crystal, symmetry, case, experiment, method, mean atomic volume [Å³/atom]
ST12 germanium, -, -, volume = 20.45 Å³/atom (diffraction), PBEsol, 20.4
InAl3Sb2As2, Cm, +0.8% biaxial strain in the (010) plane, -, r2SCAN+D4, 27.4
Ag10InSn, C2/m, -, -, PET-OMat-S (machine-learned potential), 18.7
RhPdCuAl, F-43m, at 6 GPa, -, r2SCAN, 12.8
barium telluride, Pm-3m, -, BaTe (Fm-3m): volume = 42.62 Å³/atom (diffraction), r2SCAN, 38.2
GeSi5N8, F-43m, -0.8% uniaxial strain along [111], -, PET-OMat-S (machine-learned potential), 8.6
Li2AlGaI8, C2, -, -, PBEsol, 39.0
Rb2P5N, Fmmm, -, -, PBEsol, 30.3
Lu2ScBiO6, R3, -, -, r2SCAN, 13.8
Nb4S5Se3, P3m1, -, -, HSE06+D3(BJ), 19.1
In3GaAlN5, R3m, -1.5% biaxial strain in the (10-10) plane, -, r2SCAN, 13.4
CdZn3Se2STe, Cm, -, -, PBEsol, 24.2